Calculated properties

ScCo2Ga2 [I4/mmm] by DFT-r2SCAN -> density of states N(E) averaged over approximately EF ± 0.2 eV 0.579 states/eV per atom
C12H4Cl4S4 [P21/c], at 1 GPa by DD-RSH-CAM -> computed minimum direct band gap 4.329 eV
CePdAs2 [P4/nmm] by PET-OMat-S (machine-learned potential) -> cell volume per atom 20.2 A^3/atom
TiMn4Al [#216], -4.5% biaxial strain in (111), no Poisson relaxation by vdW-DF-cx -> density of states N(E) averaged over approximately EF ± 0.2 eV 1.139 states/eV per atom, E(ε) − E(0) 89.00 meV atom⁻¹, mean biaxial stress (tension positive) -29.36 GPa
Yb3InN2 [#194] by PET-OMat-S (machine-learned potential) (remark: doubtful: it relaxed to a cell whose proportions differ from the given one's by over 8%; without LO-TO splitting) -> maximum zone-center phonon frequency (no LO-TO splitting) 480 cm-1
MoTaS4 [#187], -0.5% strain applied along the [0001] axis by r2SCAN+rVV10 -> density of states N(E) averaged over approximately EF ± 0.2 eV 0.389 states/eV per atom, E(ε) − E(0) 0.133 meV atom⁻¹, uniaxial normal stress (compression negative) -0.276 GPa
Hf2FePtSb2 [#122], biaxial ε∥ = +1.2%, (001) plane by MACE-MPA-0 (machine-learned potential) -> cell volume per atom 20.3 A^3/atom
tetragonal AgInSe2 by LAK -> computed Eg 0.69 eV [lab value: band gap = 1.23 eV (chalcopyrite, 200 K, optical absorption)]